- delafossite CuCoO$_2$ (R-3m, No. 166): r2SCAN+U volume 9.8 Å³/atom; vs experimental value: volume 10.05 Å³/atom (diffraction)
- Na$_3$Ni$_{11}$Co$_3$O$_{28}$ (P1, No. 1): r2SCAN+rVV10 net magnetic moment 0.00 μB/atom
- Cs$_4$Au$_2$(CN)Cl (Cm, No. 8): HSE06 hybrid DFT calculated least direct gap 2.49 eV
- CsCuCoF$_7$ (Pc, No. 7): r2SCAN+U net magnetic moment 0.00 μB/atom
- NaMoO$_3$ (Pnma, No. 62): r2SCAN meta-GGA calculated band gap 0.00 eV
- LaTiO2N (I4/mcm): r2SCAN+rVV10 volume 12.1 Å³/atom
- MnCu$_4$Sb$_2$ (R-3m, No. 166): r2SCAN+rVV10 density 8.01 g/cm³, energy above competing phases 127 meV/atom, cohesive energy 3.60 eV/atom, states at Fermi level 0.28 per eV per atom
- VMo$_3$H$_4$ (P6$_3$/mmc, No. 194): r2SCAN meta-GGA volume 8.5 Å³/atom
- Hf2TiN4 (Imma): r2SCAN meta-GGA density 8.83 g/cm³, energy above competing phases 77 meV/atom, cohesive energy 6.96 eV/atom
- Ni5Cu4Be3 (P4/mmm): r2SCAN meta-GGA density 8.07 g/cm³, energy above competing phases 11 meV/atom, cohesive energy 4.41 eV/atom, states at Fermi level 0.34 per eV per atom
- Nb3MoBe2B2 (Pmm2): r2SCAN meta-GGA density 7.25 g/cm³, cohesive energy 6.14 eV/atom, states at Fermi level 0.26 per eV per atom
- NaNbO2 (P63/mmc): r2SCANh net magnetic moment 0.00 μB/atom